formula  space group  case  functional  theoretical E_gap [eV]  expt.
tetragonal Au1 Cu1 In8 Ni2  #89  -  DFT-HSE06  0.00  -
cubic Al1 Co1 Li1 Nb1  #215  -  sX-LDA  0.00  -
Ta2Co2AlAs  Fdd2  -  DFT-HSE06  1.31  -
Ba2BiTaO6  C2/m  -4.5% uniaxial strain along [010], other dimensions held  PBE0  3.92  Ba2BiTaO6 (R-3): band gap = 3.2 eV (film, 40 nm, optical absorption)
rhombohedral Ag2 Mn2 Ni1 O6  #146  at 4 GPa  PBEsol+DMFT  2.25  -
D03 Mn3Ge  -  -  DFT-HSE06  0.00  Mn3Ge (phase not stated): band gap = 0 eV (a metal, no gap)
triclinic C12H7NO3  #2  at 3 GPa  rSCAN  1.91  -
orthorhombic La2 O3  #62  +0.5% biaxial strain in the (100) plane  DFT-HSE06  3.89  unstrained La2 O3 (P-3m1): band gap = 5.4 eV